With PBE+D3, we obtain for antifluorite Li2Se (Fm-3m, no. 225) a minimum optical phonon frequency ω_min at the Γ point (imaginary modes negative) of 302.4 cm-1.
With PET-MAD-S 1.6 (machine-learned potential), we obtain for AlSb (F-43m, no. 216) (-2% uniaxial strain along [111]) a volume of 29 Å³ per atom. Experiment gives unstrained AlSb (F-43m) a volume of 28.86 Å³/atom (diffraction).
With PBE+U, we obtain for Gd2Co2Ni7Sn (Cmmm) a net spin moment of 0.9 μB/atom.
With DFT-PBEsol, we obtain for BGaO2Se (Ima2, no. 46) a computed direct gap Eg,dir of 1.643 eV.
With DFT (LDA), we obtain for rock-salt VN (Fm-3m) a volume of 8 Å³ per atom. In the lab, VN (Fm-3m) shows a volume of 8.79 Å³/atom (diffraction).
Calculations on L11 CoPt (R-3m, no. 166) with DFT-PBEsol yield a formation energy from the elements of 0.0 eV atom⁻¹. In experiments on CoPt (P4/mmm), the formation enthalpy is -25 kJ/mol (thermochemical compilation).
With LDA (VWN), we obtain for PTa (P-6m2, no. 187) (-1.5% biaxial strain in the (11-20) plane) a N(E) within ~0.2 eV of EF of 0.163 states/eV per atom and a mean carrier speed at the Fermi energy of 4.226 10⁵ m/s.
Calculations on C2CrTa2 (R-3m, no. 166) (spins ferromagnetic) with DFT-PBE yield a computed E_gap of 0.0 eV.
Calculations on F6LiMnV (P42nm, no. 102) (-2.25% biaxial strain in the (110) plane, other dimensions held) with DFT-r2SCAN yield a computed E_gap of 0.0 eV.
Calculations on ordered Cd0.5Zn0.5S (R-3m, no. 166) with DFT (LDA) yield a formation energy from the elements of -0.6 eV atom⁻¹.
With MACE-MPA-0 (machine-learned potential), we obtain for As3B2In3P2 (R3m, no. 160) a Hill shear modulus of 23.12 GPa, a Hill-averaged Young's modulus of 62.42 GPa, an elastic constant C11 of 105.0 GPa, an elastic constant C12 of 47.77 GPa, an elastic constant C13 of 44.62 GPa and an elastic constant C33 of 145.7 GPa.
With DFT-r2SCAN, we obtain for HfLa2O6Sr (P21/c, no. 14) a computed direct gap Eg,dir of 5.378 eV.
With DFT-PBEsol, we obtain for ordered Mg0.25Zn0.75Te (Cm, no. 8) a mean bond length between the Te site and its 4 nearest neighbours of 2.667 angstrom.
With DFT-PBE, we obtain for BiGe2SbSe4Te (Cm, no. 8) a volume of 29 Å³ per atom.
With PET-OMat-S (machine-learned potential), we obtain for cubic CTi2 a volume of 13 Å³ per atom.
Calculations on InGa2AlO6 (R3) (-1% uniaxial strain along [0001]) with HSE06@PBE yield a computed E_gap of 4.1 eV.
Calculations on ordered MoS0.25Se1.75 (Cm, no. 8) (at 1 GPa) with DFT (LDA) yield a computed E_gap of 0.6 eV.
With DFT-PBEsol, we obtain for Ba2PbSnO6 (Fm-3m) a Hill shear modulus of 79.38 GPa, a Hill-averaged Young's modulus of 198.2 GPa, an elastic constant C11 of 253.9 GPa, an elastic constant C12 of 70.06 GPa, an elastic constant C44 of 71.96 GPa and a Poisson's ratio (Voigt–Reuss–Hill average) of 0.248.
With MACE-MPA-0+D3(BJ) (machine-learned potential), we obtain for In3NaP4Sr (P-43m, no. 215) a formation energy from the elements of -0.3 eV atom⁻¹.
With PBE+D3(BJ), we obtain for WMoTe4 (Pm) (+1% biaxial strain in the (001) plane) a volume of 24 Å³ per atom.
With PET-OMAD-S (machine-learned potential), we obtain for HgTe7Zn6 (R3m, no. 160) a bulk modulus K of 47 GPa.
With SevenNet-l3i5 (machine-learned potential), we obtain for Sc5AlN6 (P31m) a formation energy from the elements of -1.7 eV atom⁻¹.
Calculations on Ba2O6SnTi (Fm-3m, no. 225) with DFT-PBE yield a volume of 14 Å³ per atom.
With DFT-r2SCAN, we obtain for fcc Co a N(E) within ~0.2 eV of EF of 0.649 states/eV per atom, a mean carrier speed at the Fermi energy of 5.553 10⁵ m/s, a spin polarization near EF of -61.62 % and a maximum local spin moment of 1.974 μ_B. As measured, Co (cubic close-packed (fcc), nanocrystalline, Fm-3m) has an ordered moment of 1.8 μB (film, 21.6 nm, for Co, 300 K, SQUID magnetometry).
Calculations on MgZrBi2 (R-3m) (-0.5% uniaxial strain along [0001]) with DFT-r2SCAN yield a N(E) within ~0.2 eV of EF of 0.330 states/eV per atom and a mean carrier speed at the Fermi energy of 5.339 10⁵ m/s.
With DFT-PBE, we obtain for Al2AsGaN2 (P21, no. 4) an average electron effective mass of 0.18 m0.
Calculations on ordered Mg0.5Zn0.5O (P-6m2, no. 187) with GW (G₀W₀@PBEsol) yield a computed direct gap Eg,dir of 3.805 eV. Experiment gives Mg0.5Zn0.5O (alloy, P63mc) a band gap of 4.5 eV (film).
Calculations on GeHfO4 (F-43m) with DFT-PBE yield a formation energy from the elements of -2.4 eV atom⁻¹.
Calculations on Cs2F4Hg (I4/mmm, no. 139) (at 2 GPa) with DFT-r2SCAN yield a volume of 21 Å³ per atom.
Calculations on CSi9 (I-4m2, no. 119) with DFT-PBEsol yield a ρ_calc of 2.469 g/cc, an average distance from each atom to its closest neighbor of 2.241 angstrom, a unit-cell parameter a of 3.685 angstrom, a cell length c of 26.23 angstrom and a mean bond length between the C site and its 4 nearest neighbours of 2.077 angstrom.
Calculations on As2BGa5N4 (P3m1, no. 156) with PET-MAD-S 1.6 (machine-learned potential) (remark: without LO-TO splitting) yield an ω_max(Γ) of 868 cm-1.
With DFT-PBEsol, we obtain for ordered K0.5Li0.5HS (P-4m2, no. 115) (at 16 GPa) a directional harmonic mean hole mass ⟨1/mh*⟩⁻¹ of 0.910 m0.